{"compound": "ordered Mg0.25Hg0.75Se0.25Te0.75", "space_group": "#1", "method": "PBEsol", "remark": "doubtful: it relaxed to a cell whose proportions differ from the given one's by over 8%", "volume per atom [Å^3/atom]": 32.9}
{"compound": "scheelite yttrium lithium fluoride", "method": "r²SCAN", "volume per atom [Å^3/atom]": 11.9, "lab value": "volume 11.93 Å³/atom (diffraction)"}